{"compound": "L10-ordered iron platinum", "system": "under biaxial strain of -0.5% in the (001) plane", "method": "LDA", "lowest optical phonon at the zone centre (negative if imaginary) [cm⁻¹]": 169.6}
{"compound": "half-Heusler LiAlGe", "method": "MACE-MPA-0 (machine-learned potential)", "shear modulus (Hill average) [GPa]": 32.91, "Young's modulus (Hill average) [GPa]": 82.87, "elastic constant C11 [GPa]": 98.87, "elastic constant C12 [GPa]": 36.51, "elastic constant C44 [GPa]": 34.12, "Poisson's ratio (Hill average)": 0.259}
{"compound": "Cs2CrGe3O9", "space_group": "P-1", "method": "r2SCAN", "largest spin moment on one atom [μB]": 2.060}
{"compound": "Nb5Ga13", "space_group": "Cmmm", "method": "PBE", "density of states within about 0.4 eV of the Fermi level [states/eV per atom]": 0.281}
{"compound": "h-BN-type magnesia", "method": "WC", "remark": "doubtful: it includes the strain energy of another functional's geometry", "energy relative to the rocksalt structure [meV/atom]": 64.51}
{"compound": "rutile TiO2", "space_group": "P42/mnm", "system": "-3% biaxial strain in the (110) plane", "method": "Buckingham (force field)", "volume [Å³ per atom]": 10, "lab value": "unstrained TiO2 (P42/mnm): volume 10.41 Å³/atom (diffraction)"}
{"compound": "SiGe", "space_group": "P3m1", "system": "under biaxial strain of +1.6% in the (0001) plane", "method": "PET-OMAD-S (machine-learned potential)", "volume [Å³ per atom]": 22}
{"compound": "Mg2CdZn5O8", "space_group": "Cm", "system": "under biaxial strain of +0.5% in the (001) plane", "method": "MACE-MPA-0 (machine-learned potential)", "energy relative to the unstrained cell [meV/atom]": 0.298, "mean in-plane stress, positive in tension [GPa]": 0.738}